C20H18 (P-1): theory against experiment

Volume. In the lab it is 9.54 Å³/atom (292 K, diffraction). Calculations give 8.81 Å³/atom with r²SCAN+rVV10.